Simulation summary

With vdW-DF, we obtain for Sr2HfRuO6 (space group I4/m) a volume of 13.6 Å³ per atom.
With GGA-PBEsol, we obtain for double perovskite Cs₂CuBiCl₆ (under 8 GPa) a volume of 23.9 Å³ per atom.
With GGA-PBE, we obtain for a sheet of MoZrTaS6 (on the lattice of MoZrTaSe6) a work function of 5.52 eV.
Experimentally, unstrained GaN (2H, P63mc) has a static permittivity of 8.9. Calculations on GaN (biaxially strained by +1% in the (0001) plane) with GGA-PBE yield a static permittivity of 11.2.
In experiments on MgAg (Pm-3m), the volume is 18.16 Å³/atom (diffraction). With SevenNet-l3i5 (machine-learned potential), we obtain for MgAg (space group R3̄m) a volume of 19.0 Å³ per atom.
With SevenNet-0 (machine-learned potential), we obtain for Fe₃Co₇ (space group Amm2) (biaxially strained by +1% in the (001) plane) a volume of 11.1 Å³ per atom.
Calculations on a sheet of GeBiSbSe₄ with r²SCAN (remark: doubtful) yield an ionization potential of 5.80 eV.
Calculations on TiNbGe₂ (space group Pmm2) with LDA+SOC yield a density of states within about 0.2 eV of the Fermi level of 0.543 states/eV per atom and a mean Fermi velocity of 4.971 10⁵ m/s.
Calculations on Au₂SnBi (space group P6̄m2) with MACE-MPA-0 (machine-learned potential) (remark: without LO-TO splitting) yield a top optical phonon of 134 cm⁻¹.
In the lab, YAs (Fm-3m) shows a volume of 24.21 Å³/atom (diffraction). Calculations on rock-salt YAs (space group Fm3̄m) with GGA-PBE yield a volume of 24.7 Å³ per atom.
With r²SCAN+rVV10, we obtain for MgAl2HfO6 (space group P4/mmm) a hole mass (harmonic mean over directions) of 1.761 m_e, a shear modulus (Hill average) of 133.0 GPa, a Young's modulus (Hill average) of 333.3 GPa, an elastic constant C11 of 441.6 GPa and an elastic constant C12 of 116.2 GPa.
Calculations on Pt₃IrSi₄ (space group Cm) with r²SCAN yield a calculated band gap of 0.00 eV.
Calculations on IrIn (space group Pm-3m) (+1% biaxial strain in the (001) plane) with PET-OMat-S (machine-learned potential) yield a lowest optical phonon at the zone centre (negative if imaginary) of 149.0 cm⁻¹.
With HSE06@PBE, we obtain for Cd3S2Se (space group P3m1) (+2% uniaxial strain along [0001]) a calculated band gap of 1.39 eV.
As measured, SiC (P3m1) has a volume of 10.35 Å³/atom (diffraction). With EDIP (force field), we obtain for 14H-SiC a volume of 10.4 Å³ per atom.
With GGA-PBEsol, we obtain for LiBiO₃ (space group R3c) a hole mass (harmonic mean over directions) of 1.972 m_e, a shear modulus (Hill average) of 66.47 GPa, a Young's modulus (Hill average) of 162.3 GPa, an elastic constant C11 of 177.7 GPa and an elastic constant C12 of 47.58 GPa.
Calculations on CuAlTi₂O₆ (space group R3) (under uniaxial strain of -2% in the [11̄00] direction) with r²SCAN yield an energy relative to the unstrained cell of 3.117 meV/atom and a uniaxial stress, positive in tension of -5.126 GPa.
With MS2, we obtain for Rb₄HCl₃ (space group Imma) (remark: doubtful: it includes the strain energy of another functional's geometry) an energy of formation of -1.60 eV per atom.
Calculations on CdZnAl₄O₈ (space group F4̄3m) with rSCAN yield a mean electron mass of 0.35 electron masses.
With GGA-PBE, we obtain for Ag₂Li₃Cl₄Br (space group R3m) an energy of formation of -1.28 eV per atom.
In experiments on SnSe (orthorhombic distorted rock salt, Pnma), the density is 6.18 g/cm³ (300 K). Calculations on SnSe (space group P4₂/mmc) with r²SCAN yield a density of 5.432 g/cm³, a mean distance to the nearest neighbour of 2.808 Å, a lattice constant a of 3.840 Å, a lattice constant c of 8.194 Å and a mean distance from the Sn site to its 4 nearest neighbours of 2.808 Å.
With PBE+U, we obtain for Cs₅Co₂FeO₆ (space group I4̄2d) a largest spin moment on one atom of 4.080 μB.
Calculations on WGeSi (space group Cmcm) (under biaxial strain of +2% in the (010) plane, other dimensions fixed) with GGA-PBEsol (remark: doubtful) yield a density of states within about 0.2 eV of the Fermi level of 0.155 states/eV per atom.
With GGA-PBEsol, we obtain for Pb₁₁Bi (space group Pmm2) (under uniaxial strain of +0.8% in the [001] direction) (remark: doubtful: the k-mesh, or the interpolation on it, may be too coarse) a mean transverse strain of -0.222 %.
With GGA-PBEsol, we obtain for TiCo₂Al₂ (space group I4mm) (uniaxial ε_[100] = +2%, ε_⊥ = 0) a density of states within about 0.2 eV of the Fermi level of 0.766 states/eV per atom, an energy relative to the unstrained cell of 4.020 meV/atom and a uniaxial stress, positive in tension of 5.220 GPa.
With DFT-LDA, we obtain for CaMgAsBr (space group Pmm2) (under 2 GPa) a volume of 22.7 Å³ per atom.
Calculations on InGaPAs (space group P3m1) (biaxially strained by -2.4% in the (0001) plane) with GGA-PBEsol yield a lowest optical phonon at the zone centre (negative if imaginary) of 47.19 cm⁻¹.
Calculations on ReSSe (space group R3m) with r²SCAN+D3(BJ) yield a density of 8.755 g/cm³ and a mean distance to the nearest neighbour of 2.425 Å.
With GGA-PBEsol, we obtain for Na₆S₅O (space group P3) (under uniaxial strain of +1% in the [11̄00] direction) a mean transverse strain of -0.276 %.
Experimentally, GaSb (cubic, F-43m) has a density of 5.61 g/cm³. With GGA-PBEsol, we obtain for wurtzite GaSb (space group P6₃mc) a lattice constant a of 4.309 Å, a lattice constant c of 7.103 Å, a density of 5.568 g/cm³ and a mean distance to the nearest neighbour of 2.644 Å.
With PBE+D4, we obtain for ordered Hg₀.₇₅Zn₀.₂₅ (space group I4/mmm) a volume of 22.0 Å³ per atom.
With GGA-PBE, we obtain for NiCoAl₂ (space group R3m) a mean Fermi velocity of 2.198 10⁵ m/s, a spin polarisation near the Fermi level of -47.09 %, a largest spin moment on one atom of 1.311 μB, a Drude plasma energy (mean over directions) of 5.153 eV, a Drude plasma energy (in the basal plane) of 5.189 eV and a Drude plasma energy (along c) of 5.079 eV.